CdSeO3 (space group Pnma), on the lattice of CdSnO3; GGA-PBEsol; mean distance to the closest neighbouring atom 2.096 Å; mean bond length between the Se site and its 6 nearest neighbours 2.063 Å
M'-YTaO4 (space group P2/c), +3% biaxial strain in the (100) plane, other dimensions held; GGA-PBEsol; conduction-band effective mass 1.93 m_0
GeSe4Sn, nanosheet; GGA-PBE; EA 5.54 eV
Ag5AuIn2 (space group C222), -1.6% strain applied along the [010] axis; GGA-PBEsol; axial stress under uniaxial loading (tensile positive) -0.912 GPa
Ge4SSnTe4 (space group R3m), (11-20) biaxial strain, ε = +1.5%; r²SCAN+rVV10; calculated min. direct gap 0.738 eV
PtCu6 (space group R-3m); PET-OMAD-S (machine-learned potential); mean atomic volume 12.1 Å³ per atom
Cr2LiO4Sc (space group Pmmm); PET-OMat-S (machine-learned potential); mean atomic volume 11.9 Å³ per atom
cubic Ag2O (space group Pn-3m); HSE06; calculated band gap E_g 1.20 eV; vs expt.: band gap = 1.35 eV (approximate)
Sb4S4BrI3 (space group Pm), +1% uniaxial strain along [001]; PBE+D3; conduction-band effective mass 0.34 m_0
Au3In5SbSn3 (space group Amm2), (001) biaxial strain, ε = -0.75%; GGA-PBEsol; mean atomic volume 25.4 Å³ per atom
Li2CrSe2 (space group P-4m2); r²SCAN+rVV10 (remark: doubtful: it includes the strain energy of another functional's geometry); formation energy per atom -1.01 eV atom⁻¹
NbNi2Sc (space group Pm), +1.2% strain applied along the [100] axis; PET-OMat-S (machine-learned potential); mean atomic volume 15.4 Å³ per atom
InTe, nanosheet, under an in-plane biaxial strain of +1%; GGA-PBE; E_strain 1.085 meV per atom; mean normal membrane stress (tension positive) 0.496 N/m
cubic perovskite Br3CaRb; SevenNet-0 (machine-learned potential); mean atomic volume 37.8 Å³ per atom
Ir2MgScY4 (space group R-3m); optB88-vdW; density of states N(E) averaged over approximately E_F ± 0.2 eV 0.810 states/eV per atom
Ga3In2P5 (space group R3m); GGA-PBEsol; formation energy per atom -0.29 eV atom⁻¹
BaO2Sn (space group Pma2); rev-vdW-DF2; orientationally averaged effective hole mass (harmonic average) 0.590 m_0
CoLuRh (space group Imma), (001) biaxial strain, ε = -3%; PET-OMat-S (machine-learned potential); E_strain 17.17 meV per atom; half-trace of the in-plane stress tensor (compression negative) -6.034 GPa
Al4NPAs2 (space group Cm), -1.5% biaxial strain in the (001) plane; GFN1-xTB (tight binding); E_strain 3.026 meV per atom; half-trace of the in-plane stress tensor (compression negative) -1.698 GPa
Se (space group P3_121), (0001) biaxial strain, ε = +1.5%; HSE06; calculated band gap E_g 1.24 eV; vs expt.: unstrained Se (grey (trigonal), P3121): band gap = 1.8 eV
Ni2PtRu (space group R-3m); PET-OMat-S (machine-learned potential); C44 87.40 GPa; ν_VRH 0.300; isotropic aggregate V_P 5.260 km/s; transverse wave speed c_T in a polycrystalline solid 2.810 km/s; elastic Debye temperature θ_D 398.3 K
RuW2NbO8 (space group Cmmm); LDA; mean atomic volume 10.9 Å³ per atom
Ge6Mn3Nb3Y (space group P6mm); r²SCAN; magnetic moment per atom 0.81 μB per atom
BN (space group F-43m), (111) biaxial strain, ε = +1.5%; GW (G0W0@PBE); calculated min. direct gap 10.69 eV; vs expt.: BN (hexagonal (h-BN), P63/mmc): smallest direct gap = 6.45 eV (film, doped, 300 K, photocurrent excitation spectroscopy)